Simulation summary

Q: What does HSE give for CaWO₄ (space group P2/c)?
A: The computed band gap is 4.90 eV.

Task: estimate the HSE result for Li₂YSbS₄ (space group C2).
Answer: computed minimum vertical gap between the valence and conduction bands 1.34 eV, theoretical density 3.54 g cm⁻³ and E_compound − E_competing phases 14 meV/atom

Task: estimate the r²SCAN result for beta-Mg₂Si.
Answer: optical dielectric constant 12.73
In experiments on Mg2Si (Fm-3m), the electronic permittivity is 13.3 (300 K, quoted from Madelung's handbook).

Task: estimate the r²SCAN result for OsReO6 (space group Fm-3m).
Answer: magnetic moment 0.00 μB per atom

Q: What does a learned potential, at 300 K with vibrations, on a structure that the potential relaxed and DFT didn't give for Zr₃Sn (space group Cmcm)?
A: The volume at 300 K from a machine-learned potential including vibrational effects is 22.05 Å3/atom.
Experimentally, Zr3Sn (Pm-3n) has a volume of 22.31 Å³/atom (diffraction).

Task: estimate the r2SCAN with independent particles and HSE06's gap, at long wavelengths result for MgTe₂O₅ (space group Pbcn).
Answer: Δn(ω→0) in the IPA 0.073 and zero-frequency IPA refractive index n(0) 2.05

Q: What does r2SCAN+D4 give for AsTeCl (space group P21/c)?
A: The volume is 27.5 Å3/atom.

Q: What does r²SCAN give for RbYBeF₆ (space group P2₁/m)?
A: The theoretical density is 4.01 g cm⁻³, the E_compound − E_competing phases is -20 meV/atom and the atomisation energy per atom is 5.44 eV/atom.

Task: estimate the r²SCAN result for NaRa3 (space group P63/mmc).
Answer: theoretical density 4.38 g cm⁻³ and atomisation energy per atom 1.31 eV/atom

Task: estimate the r²SCAN result for Co₃NiSiP₇ (space group P1).
Answer: computed band gap 0.29 eV

Task: estimate the anisotropic Eliashberg theory in r2SCAN result for BaHg (space group Pm-3m).
Answer: superconducting transition temperature from anisotropic Eliashberg theory with the r2SCAN functional 0.4 K
In experiments on it, the superconducting temperature is 2.32 K (CsCl type).

Q: What does r²SCAN give for BaRe₂O₈ (space group R3̄) (remark: without LO-TO splitting)?
A: The ω_max(Γ) is 1023 cm-1.

Q: What does r²SCAN give for Tl4AuTe2I (space group I4/mcm)?
A: The theoretical density is 8.58 g cm⁻³, the E_compound − E_competing phases is 144 meV/atom, the atomisation energy per atom is 2.48 eV/atom and the density of states at the Fermi level is 0.12 per eV per atom.

Task: estimate the r²SCAN result for BaCl2 (space group P4/nmm).
Answer: theoretical density 3.79 g cm⁻³, E_compound − E_competing phases 55 meV/atom and atomisation energy per atom 4.44 eV/atom
Experimentally, BaCl2 (Pnma) has a density of 3.86 g/cm³ (anhydrous) and a cohesive energy of 312 kcal/mol, or 4.51 eV per atom.

Task: estimate the r²SCAN result for LuCoC2 (space group Amm2).
Answer: incompressibility 189 GPa

Task: estimate the PBEsol with the coupling to phonons result for Rh₃InPbSe₂ (space group R3̄m).
Answer: electronic specific heat coefficient γ 5.98 mJ/(mol K²)